Calculated properties

Within DFT (PBEsol), BaSrZrSnO6 in P4/nmm, No. 129 is found to have a mean clamped-ion dielectric constant of 4.513, a direction-averaged n(0) of 2.124 and a linear birefringence (e-ray index minus o-ray index) of -0.001. Within DFT (PBEsol), AlBNP in P3m1, No. 156 (-2% biaxial strain in the (0001) plane) (remark: doubtful) is found to have a mean clamped-ion dielectric constant of 7.535 and a direction-averaged n(0) of 2.745. Within PBEsol+D3(BJ)-ATM, MgBr2 in P42/mnm, No. 136 is found to have a mean clamped-ion dielectric constant of 3.731. zinc blende ZnS was studied in DFT-LDA, where its mean clamped-ion dielectric constant equals 6.122, its direction-averaged n(0) equals 2.474 and its linear birefringence (e-ray index minus o-ray index) equals 0.000. In experiments on ZnS (F-43m), the electronic permittivity is 5.2 (sphalerite) and the refractive index is 2.36 (cubic, polycrystal, at 600 nm, CVD, hot isostatically pressed, multispectral grade). In experiments on ZnS (wurtzite, P63mc), the size of the birefringence is 0.004 (single crystal, at 1400 nm). Within PBE+D3, antifluorite K2Se in Fm-3m, No. 225 is found to have a mean clamped-ion dielectric constant of 3.304, a direction-averaged n(0) of 1.818 and a linear birefringence (e-ray index minus o-ray index) of 0.000. Within DFT (PBEsol), HfO2 in P42/nmc, No. 137 (-1% biaxial strain in the (001) plane) is found to have a mean clamped-ion dielectric constant of 4.981, a direction-averaged n(0) of 2.232 and a linear birefringence (e-ray index minus o-ray index) of -0.092. As measured, unstrained HfO2 (phase not stated) has an electronic permittivity of 4 (refractive index squared) and a refractive index of 1.95 (infrared). Within DFT (PBEsol), cubic BAs in F-43m is found to have a mean clamped-ion dielectric constant of 9.875, a direction-averaged n(0) of 3.143 and a linear birefringence (e-ray index minus o-ray index) of 0.000. When it is measured, the refractive index is 3.04 (zincblende, at 908 nm). Within PBE+D3(BJ), WSeTe in P63mc, No. 186 (+0.75% biaxial strain in the (0001) plane) (remark: doubtful) is found to have a mean clamped-ion dielectric constant of 15.09. In3ScAl2N6 in P31m, No. 157 was studied in AM05 (remark: doubtful), where its mean clamped-ion dielectric constant equals 6.512 and its direction-averaged n(0) equals 2.552. Pb2AlTaO6 in P4/mmm, No. 123 was studied in DFT (PBE), where its mean clamped-ion dielectric constant equals 6.590 and its direction-averaged n(0) equals 2.567. ZrSi7C8 in P3m1 was studied in DFT-LDA (remark: doubtful), where its mean clamped-ion dielectric constant equals 9.315 and its direction-averaged n(0) equals 3.052. Within PBE+D3(BJ), Sn3S2Se4 in C2/m, No. 12 (remark: doubtful) is found to have a mean clamped-ion dielectric constant of 11.13 and a direction-averaged n(0) of 3.336. Within DFT (PBE), CdZn3S2Se2 in P3m1 (-3.6% biaxial strain in the (0001) plane, other dimensions held) (remark: doubtful) is found to have a mean clamped-ion dielectric constant of 6.907 and a direction-averaged n(0) of 2.628. TiO2 in P6222, No. 180 was studied in DFT (PBEsol), where its mean clamped-ion dielectric constant equals 3.663 and its direction-averaged n(0) equals 1.914. When TiO2 (P42/mnm) is measured, the electronic permittivity is 6.34 (average over crystal directions). When TiO2 (phase not stated) is measured, the refractive index is 2.58. SnGeO4 in P21/c was studied in DFT (PBE) (remark: doubtful), where its mean clamped-ion dielectric constant equals 4.807 and its direction-averaged n(0) equals 2.192. Within DFT (PBEsol), Hf4CoIr3Sb4 in P-43m, No. 215 (remark: doubtful) is found to have a mean clamped-ion dielectric constant of 16.05 and a direction-averaged n(0) of 4.007. Within r2SCAN+D3(BJ), 4H-SnS2 (+1.6% biaxial strain in the (0001) plane) is found to have a mean clamped-ion dielectric constant of 7.323. As measured, unstrained SnS2 (P-3m1) has an electronic permittivity of 7.6 (in the basal plane, infrared reflectivity). ZnRh2O4 spinel was studied in DFT (PBEsol) (remark: doubtful), where its mean clamped-ion dielectric constant equals 9.043 and its direction-averaged n(0) equals 3.007. NbVO5 in Cm, No. 8 (+1.6% biaxial strain in the (001) plane) was studied in DFT (PBEsol), where its mean clamped-ion dielectric constant equals 5.961 and its direction-averaged n(0) equals 2.442. TiPtSi in F-43m (on the lattice of HfPtSi) was studied in DFT (PBE), where its mean clamped-ion dielectric constant equals 19.32, its direction-averaged n(0) equals 4.395 and its linear birefringence (e-ray index minus o-ray index) equals 0.000. Within DFT (PBE), spinel Zr3N4 (remark: doubtful) is found to have a mean clamped-ion dielectric constant of 10.55 and a direction-averaged n(0) of 3.248. In experiments on Zr3N4 (phase not stated), the refractive index is 3.2. ordered Cd0.5Zn0.5S in P3m1, No. 156 (+4.5% biaxial strain in the (0001) plane) was studied in DFT (PBE) (remark: doubtful), where its mean clamped-ion dielectric constant equals 6.196 and its direction-averaged n(0) equals 2.489. Within DFT (PBEsol), NaScZn4N4 in P2/m (remark: doubtful) is found to have a mean clamped-ion dielectric constant of 8.617 and a direction-averaged n(0) of 2.936. Cs2Ag2TiTe4 in P42/mcm, No. 132 was studied in DFT (PBEsol) (remark: doubtful), where its mean clamped-ion dielectric constant equals 6.697 and its direction-averaged n(0) equals 2.588.